First-principles data

1. strontium disilicide [P3̄m1, #164]: PET-OMAD-S (machine-learned potential) C44 46.60 GPa, highest zone-center phonon frequency of the computed cell 425.8 cm⁻¹, Poisson's ratio (Voigt–Reuss–Hill average) 0.262, speed of sound (longitudinal, polycrystalline) 5.231 km/s, polycrystalline shear wave velocity 2.972 km/s, θ_D from the mean sound velocity 348.0 K [measured: SrSi2 (P4332): Debye temperature = 380 K (polycrystal, from elastic constants, quoted from Hashimoto et al.)]
2. NiBiIn₄ [P4/mmm, #123]: r2SCAN+rVV10 cell volume per atom 24.9 Å^3/atom
3. Co₂NiGe₂ [R3m, #160], +1.6% uniaxial strain along [11-20], other dimensions held: r2SCAN calculated band-gap energy 0.00 eV
4. MoPt2Au2 [P-3m1]: HSE06 (remark: without LO-TO splitting) ω_max(Γ) 247 cm⁻¹
5. In₃GaN₄ [I4̄2m, #121]: r2SCAN cell volume per atom 14.4 Å^3/atom
6. LaTi₂TaO₈ [I4̄m2, #119]: r2SCAN (remark: without LO-TO splitting) ω_max(Γ) 875 cm⁻¹
7. W₃VCN [Imm2, #44], -1.5% biaxial strain in the (010) plane: HSE06 cell volume per atom 11.3 Å^3/atom
8. TaMo₆ [R3̄m, #166], -1% biaxial strain in the (0001) plane: PBEsol cell volume per atom 15.5 Å^3/atom
9. HgRhNiIn [F-43m]: MACE-MPA-0 (machine-learned potential) lowest optical phonon frequency at Γ (imaginary shown as negative) 114.9 cm⁻¹
10. ZrTa₂Ru [P4mm, #99]: PET-OMAD-S (machine-learned potential) lowest optical phonon frequency at Γ (imaginary shown as negative) 110.5 cm⁻¹
11. Y5ScN6 [C2/m]: PBEsol cell volume per atom 13.8 Å^3/atom
12. Mn2FeNi [Pmm2]: WC calculated band-gap energy 0.00 eV
13. B₅P₂AsBiSb [P1, #1]: HSE06 calculated band-gap energy 1.62 eV
14. YLuSbTe [C2/m, #12]: r2SCAN cell volume per atom 28.7 Å^3/atom
15. Hf₂MnRh [P4/mmm, #123]: r2SCAN-L cell volume per atom 16.4 Å^3/atom
16. SrSbN [P2₁/m, #11]: PET-OMAD-S (machine-learned potential) highest zone-center phonon frequency of the computed cell 650.7 cm⁻¹
17. CuNbO3 [C2/m], +2% biaxial strain in the (001) plane: PBEsol (remark: without LO-TO splitting) ω_max(Γ) 886 cm⁻¹
18. Cr2MoVN4 [P3m1]: HSE06 lowest optical phonon frequency at Γ (imaginary shown as negative) 167.8 cm⁻¹
19. Y4CNS2 [P2/m]: OFR2 ΔE_f -1.83 eV atom⁻¹
20. ZnGeO3 [R32]: r2SCAN+rVV10 ΔE_f -1.77 eV atom⁻¹
21. La4Y2SnSiC2 [I4/mmm]: HSE06 (remark: doubtful: the cell and its end members may not have kept one structure) energy of mixing ΔE_mix (reference states: Y₆SnSiC₂ and La₆SnSiC₂, both in space group Fm3̄m) 29.67 meV/atom
22. Pd₂InHf [P4/mmm, #123], on the lattice of Pd2InAl: PBEsol (remark: without LO-TO splitting) ω_max(Γ) 190 cm⁻¹
23. Ti4AgAl5 [P4/mmm]: r2SCAN resistivity ρ at 300 K 23.0 micro-ohm cm
24. LaAgZnAl₂ [Imm2, #44]: AM05 cell volume per atom 20.2 Å^3/atom
25. Sc₂AgGa [Fm3̄m, #225]: r2SCAN mass per unit volume 5.722 g cm⁻³, mean nearest-neighbour distance 2.932 angstrom, unit cell dimension a 6.772 angstrom, average distance from the Ag site to its 8 nearest neighbors 2.932 angstrom
26. IrCuZnAl [I4̄m2, #119]: LDA N(E) within ~0.2 eV of E_F 0.298 states/eV per atom, ⟨v_F⟩ 7.467 10⁵ m/s
27. BaCdCu₂O₄ [Cmmm, #65]: LDA (remark: doubtful: it includes the strain energy of another functional's geometry) ΔE_f -1.35 eV atom⁻¹
28. InGa₂Sb₃ [Imm2, #44]: PET-OMAD-S (machine-learned potential) modulus of rigidity (Hill average) 22.60 GPa, VRH Young's modulus 58.14 GPa, Poisson's ratio (Voigt–Reuss–Hill average) 0.286, H_V (empirical estimate) 3.412 GPa, speed of sound (longitudinal, polycrystalline) 3.661 km/s, polycrystalline shear wave velocity 2.003 km/s
29. SrAu2GeS2Se2 [C2]: PBEsol mass per unit volume 6.470 g cm⁻³, mean nearest-neighbour distance 2.394 angstrom, unit cell dimension a 9.830 angstrom, cell parameter along the b axis 8.192 angstrom, unit-cell edge length c 6.458 angstrom, β angle of the conventional unit cell 130.0 degrees
30. AlPSSe₃ [P1, #1]: r2SCAN calculated minimum vertical band gap 2.070 eV
31. AlTe [R-3m]: HSE06+D3(BJ) calculated band-gap energy 1.27 eV
32. Na₂AlI₃ [Immm, #71]: HSE06 calculated minimum vertical band gap 2.517 eV